First-principles data

Compound & Space group & Case & Method & Remark & Result & experiment \\
\hline
(010) BeGeAsP surface & Cc, No. 9 & - & band alignment in G0W0 (on r2SCAN's bands) & - & IP (G0W0) 5.98 eV; one-shot GW electron affinity at the most stable facet 4.40 eV & - \\
(001) ZnGa$_2$S$_4$ surface & P-42m, No. 111 & - & band alignment in G0W0 (on r2SCAN's bands) & about 1.0 eV more on a face of like energy & IP (G0W0) 7.16 eV; one-shot GW electron affinity at the most stable facet 3.45 eV & - \\
(20-1) K$_2$WO$_4$ surface & C2/m, No. 12 & atoms: as cut, against: water & band alignment in G0W0 (on r2SCAN's bands) & - & IP (G0W0) 6.17 eV; depth of the G0W0 quasiparticle conduction band edge below the vacuum level -1.20 eV; E$_{CBM}$ − E(H⁺/H₂) at pH 7 (G0W0, vacuum energy scale) 5.23 eV; depth of the G₀W₀ valence band maximum below the water oxidation level at pH 7 0.91 eV; G0W0 limiting driving force for water splitting at pH 7 0.91 eV & - \\
(100) cubic perovskite BaSnO$_3$ surface & - & - & band alignment in G0W0 (on r2SCAN's bands) & from the mean of two faces 2.0 eV apart & IP (G0W0) 6.28 eV; depth of the G0W0 quasiparticle conduction band edge below the vacuum level 3.16 eV & BaSnO3 (Pm-3m): ionisation energy = 7.01 eV, electron affinity = 3.91 eV \\
wurtzite GaN & P63mc & (10-10) surface, atoms: as cut, against: CdTe & band alignment in G0W0 (on r2SCAN's bands) & - & IP (G0W0) 6.86 eV; depth of the G0W0 quasiparticle conduction band edge below the vacuum level 3.35 eV; G₀W₀ CBO vs. CdTe 1.14 eV; G0W0 valence band offset (hole barrier) from CdTe 0.57 eV; minimum carrier injection barrier from CdTe in G0W0 0.57 eV & electron affinity = 4.06 eV ((10-10) face, scanning tunnelling spectroscopy in vacuum); GaN (P63mc): ionisation energy = 7.5 eV (p-type; sum of electron affinity and band gap) \\
(110) InP surface & - & - & band alignment in G0W0 (on r2SCAN's bands) & - & IP (G0W0) 5.98 eV; depth of the G0W0 quasiparticle conduction band edge below the vacuum level 4.54 eV & ionisation energy = 5.77 eV (single crystal, (110) face, 1x1 surface), electron affinity = 4.38 eV (single crystal, (110) face, photoelectric threshold minus gap) \\
SrGa2S4 & Cccm & (011) surface & band alignment in G0W0 (on r2SCAN's bands) & - & IP (G0W0) 7.73 eV; one-shot GW electron affinity at the most stable facet 3.18 eV & - \\
ScAlCO & R-3m & (01-12) surface & band alignment in G0W0 (on r2SCAN's bands) & about 1.2 eV less on a face of like energy & IP (G0W0) 4.03 eV; one-shot GW electron affinity at the most stable facet 2.50 eV & - \\
(30-1) YSc$_3$O$_6$ surface & P2$_1$/m, No. 11 & - & band alignment in G0W0 (on r2SCAN's bands) & - & IP (G0W0) 7.80 eV; one-shot GW electron affinity at the most stable facet 2.91 eV & - \\
(132) Cd$_4$BeTe$_5$ surface & I-4, No. 82 & - & band alignment in G0W0 (on r2SCAN's bands) & - & IP (G0W0) 6.34 eV; depth of the G0W0 quasiparticle conduction band edge below the vacuum level 4.15 eV; VBO for holes coming from CdTe (G₀W₀, most stable face) 0.05 eV; minimum carrier injection barrier from CdTe in G0W0 0.05 eV; G0W0 conduction band offset relative to CdTe for the most stable surface 0.34 eV & - \\
(010) LiGaSe$_2$ surface & Pna2$_1$, No. 33 & - & G0W0@r2SCAN, with the vacuum from r2SCAN & - & IP (G0W0) 7.30 eV; depth of the G0W0 quasiparticle conduction band edge below the vacuum level 3.52 eV & - \\
(110) chalcopyrite LiGaTe$_2$ surface & - & atoms: as cut & band alignment in G0W0 (on r2SCAN's bands) & - & IP (G0W0) 6.19 eV; depth of the G0W0 quasiparticle conduction band edge below the vacuum level 3.24 eV & - \\
(0001) TlPt$_2$Se$_3$ surface & P-3m1, No. 164 & - & band alignment in G0W0 (on r2SCAN's bands) & - & IP (G0W0) 4.96 eV; depth of the G0W0 quasiparticle conduction band edge below the vacuum level 4.31 eV; E$_{CBM}$ − E(H⁺/H₂) at pH 7 (G0W0, vacuum energy scale) -0.28 eV; depth of the G₀W₀ valence band maximum below the water oxidation level at pH 7 -0.29 eV; min(HER margin, OER margin) at pH = 7 (G0W0, lowest-energy facet) -0.29 eV & - \\
LaZrTa3O11 & C2 & (001) surface & band alignment in G0W0 (on r2SCAN's bands) & from the mean of two faces 0.9 eV apart & IP (G0W0) 8.94 eV; one-shot GW electron affinity at the most stable facet 3.54 eV & - \\
(0001) Rb$_2$SnAs$_2$Se$_6$ surface & P-3, No. 147 & - & band alignment in G0W0 (on r2SCAN's bands) & - & IP (G0W0) 4.64 eV; one-shot GW electron affinity at the most stable facet 3.19 eV & - \\
(100) BiO$_2$ surface & C2/c, No. 15 & atoms: as cut, against: InP & band alignment in G0W0 (on r2SCAN's bands) & - & IP (G0W0) 4.32 eV; depth of the G0W0 quasiparticle conduction band edge below the vacuum level 2.18 eV; G₀W₀ CBO vs. InP 2.36 eV; G0W0 valence band offset (hole barrier) from InP -1.66 eV; minimum carrier injection barrier from InP in G0W0 -1.66 eV & - \\